Relaxed structures from a DFT study of Ir on Bi's site in Bi2Te3 (R-3m)

They can include metastable forms and reference structures, such as a clean host or a free molecule. Learned potentials proposed many of the starting structures, and made any amorphous part.

A periodic cell (Bi19IrTe30, charge +1, net moment 1 μB), relaxed in DD-RSH-CAM:
50
Lattice="-10.9873 3.8061 0 -2.1975 6.3435 -10.4599 -2.1975 -8.8809 -10.4599" pbc="T T T"
Bi -8.74 -0.021 -18.881
Bi -13.172 0.011 -18.809
Te -10.961 -1.255 -17.096
Te -6.574 -1.293 -17.115
Te -13.171 2.526 -17.108
Te -8.757 -2.501 -14.254
Te -4.361 -2.489 -14.278
Te -6.584 1.323 -14.258
Te -13.185 -2.516 -14.244
Te -10.972 1.284 -14.188
Te -13.176 5.114 -14.219
Te -8.829 5.086 -14.212
Bi -8.819 0.025 -12.575
Bi -10.991 -3.802 -12.495
Bi -6.565 -3.783 -12.524
Bi -13.195 -0.013 -12.514
Bi -4.408 0.009 -12.494
Bi -6.621 3.799 -12.474
Bi -10.968 3.893 -12.499
Bi -13.199 7.635 -12.479
Te -8.777 -5.082 -10.464
Te -10.966 -1.257 -10.482
Te -2.209 6.346 -10.454
Te -4.419 2.527 -10.441
Te -8.793 2.567 -10.443
Te -11 6.344 -10.441
Te -6.593 6.336 -10.447
Te -6.316 -1.427 -10.25
Te -4.384 -4.792 -10.248
Te -2.469 -1.393 -10.224
Ir -4.401 -2.551 -8.693
Bi -2.191 -6.337 -8.438
Bi -8.74 -2.511 -8.405
Bi -6.62 1.217 -8.395
Bi -2.213 1.233 -8.389
Bi -11.03 1.282 -8.425
Bi -4.379 5.045 -8.351
Bi -8.769 5.057 -8.341
Te -6.23 -3.631 -7.07
Te -2.559 -3.62 -7.063
Te -4.424 -0.433 -7.017
Te -8.852 -0.055 -6.632
Te -6.584 3.734 -6.615
Te -11.019 3.764 -6.644
Te -2.211 3.764 -6.616
Te -2.21 -1.218 -3.79
Te -8.78 2.568 -3.777
Te -4.384 2.556 -3.803
Bi -2.221 1.251 -2.082
Bi -6.597 1.319 -2.002

A periodic cell (Bi19IrTe30), relaxed in DD-RSH-CAM with forces of up to 0.11 eV/Å left:
50
Lattice="-10.9873 3.8061 0 -2.1975 6.3435 -10.4599 -2.1975 -8.8809 -10.4599" pbc="T T T"
Te -4.404 -2.532 -20.914
Bi -8.759 -0.006 -18.889
Bi -13.189 0.014 -18.808
Te -10.975 -1.258 -17.101
Te -6.596 -1.291 -17.121
Te -13.187 2.526 -17.118
Te -4.352 -2.486 -14.267
Te -13.18 -2.505 -14.234
Te -8.751 -2.482 -14.248
Te -10.964 1.291 -14.168
Te -6.576 1.33 -14.248
Te -13.165 5.124 -14.203
Te -8.824 5.081 -14.207
Bi -8.808 0.037 -12.557
Bi -10.981 -3.796 -12.499
Bi -6.565 -3.772 -12.513
Bi -13.187 -0.005 -12.491
Bi -4.398 0.01 -12.486
Bi -6.608 3.81 -12.47
Bi -10.959 3.891 -12.487
Bi -13.181 7.643 -12.47
Te -8.785 -5.086 -10.473
Te -10.969 -1.26 -10.482
Te -4.414 2.529 -10.441
Te -8.794 2.566 -10.441
Te -10.989 6.347 -10.435
Te -6.59 6.332 -10.447
Te -4.399 -4.809 -10.279
Te -6.328 -1.433 -10.268
Te -2.467 -1.393 -10.23
Ir -4.41 -2.563 -8.71
Bi -2.211 -6.325 -8.435
Bi -8.746 -2.526 -8.416
Bi -6.619 1.201 -8.399
Bi -2.214 1.226 -8.399
Bi -11.041 1.277 -8.426
Bi -4.392 5.045 -8.354
Bi -8.777 5.058 -8.349
Te -6.241 -3.641 -7.081
Te -2.57 -3.618 -7.066
Te -4.417 -0.443 -7.038
Te -8.857 -0.066 -6.643
Te -6.593 3.724 -6.621
Te -11.023 3.758 -6.645
Te -2.227 3.756 -6.622
Te -2.186 -1.217 -3.772
Te -8.762 2.572 -3.777
Te -4.368 2.556 -3.792
Bi -2.204 1.256 -2.068
Bi -6.584 1.306 -2.013

A periodic cell (Bi19IrTe30, charge -2), relaxed in DD-RSH-CAM:
50
Lattice="-10.9873 3.8061 0 -2.1975 6.3435 -10.4599 -2.1975 -8.8809 -10.4599" pbc="T T T"
Bi -13.166 -0.04 -18.878
Bi -8.724 0.053 -18.891
Te -10.971 -1.303 -17.149
Te -6.566 -1.289 -17.133
Te -13.191 2.479 -17.139
Te -10.66 1.467 -14.568
Te -8.704 -2.476 -14.289
Te -6.483 1.35 -14.277
Te -4.327 -2.466 -14.23
Te -13.099 -2.353 -14.205
Te -13.175 5.11 -14.194
Te -8.865 5.059 -14.191
Bi -8.796 0.124 -12.733
Bi -6.549 -3.793 -12.496
Bi -10.962 -3.737 -12.531
Bi -4.385 0.023 -12.466
Bi -13.046 0.249 -12.47
Bi -6.653 3.872 -12.497
Bi -13.171 7.631 -12.483
Bi -11.208 3.573 -12.402
Te -13.157 -5.054 -10.473
Te -10.91 -1.234 -10.493
Te -8.786 2.553 -10.491
Te -11.006 6.271 -10.46
Te -6.548 6.363 -10.489
Te -8.773 -5.087 -10.447
Te -4.414 2.55 -10.44
Te -4.344 -4.741 -10.275
Te -6.331 -1.455 -10.198
Te -2.565 -1.437 -10.157
Ir -4.467 -2.574 -8.593
Bi -2.175 -6.313 -8.457
Bi -8.752 -2.577 -8.41
Bi -6.637 1.166 -8.394
Bi -2.247 1.225 -8.398
Bi -11.068 1.288 -8.426
Bi -8.763 5.06 -8.402
Bi -4.385 5.051 -8.366
Te -2.572 -3.638 -7.026
Te -4.465 -0.457 -6.96
Te -6.311 -3.717 -6.941
Te -11.011 3.784 -6.667
Te -8.878 -0.068 -6.648
Te -6.59 3.733 -6.634
Te -2.223 3.741 -6.643
Te -2.149 -1.154 -3.771
Te -8.766 2.586 -3.788
Te -4.341 2.581 -3.784
Bi -6.625 1.19 -2.062
Bi -2.148 1.323 -2.083
